Calculated properties

Formula & Space group & Functional & Result & measured \\
\hline
(021) Ni6Pt5 surface & P1 & DFT (r2SCAN) & surface energy 1.8 J/m2 & - \\
K2Na4Be2O5 & P42/mnm & DFT (r2SCAN) & shear modulus 20 GPa; Young's modulus 53 GPa & - \\
TiSnO4 & Cmmm & DFT (r2SCAN) & shear modulus 109 GPa; Young's modulus 280 GPa & - \\
potassium tetrafluoroargentate(II) & P21/c & DFT (r2SCAN) & volume 18 Å³/atom & K2AgF4 (Cmce): volume 17.95 Å³/atom (200 K, diffraction) \\
Rb2LiNbS4 & Fddd & r2SCAN+rVV10 & volume 29 Å³/atom & Rb2LiNbS4 (P-1): volume 27.91 Å³/atom (diffraction) \\
Sr3SiS4 & Pmmm & derived from AFQMC on cohesion (with the RPA's size correction) & correlation contribution to the cohesive energy 1.55 eV per atom & - \\
CaHfGeO5 & C2/c & DFT (r2SCAN) & density 5.81 g/cm³; energy above competing phases 0 meV/atom; cohesive energy 6.33 eV/atom & - \\
BaSn2Br6 & P-31m & DFT (r2SCAN) & density 4.06 g/cm³; energy above competing phases 55 meV/atom; cohesive energy 3.19 eV/atom & - \\
Sr2Ru3O8 & C2/m & DFT (r2SCAN) & calculated least direct gap 0.54 eV; calculated band gap with spin-orbit coupling 0.49 eV & - \\
Rb2LiMnH6 & P-3m1 & DFT (r2SCAN) & volume 15 Å³/atom & - \\
RbAlSiO4 & Pna21 & DFT (r2SCAN) & formation energy -3.0 eV/atom & - \\
AcB6 & Pm-3m & the RPA on the volume (on r2SCAN's orbitals) & volume by the RPA 10.55 Å³ per atom & - \\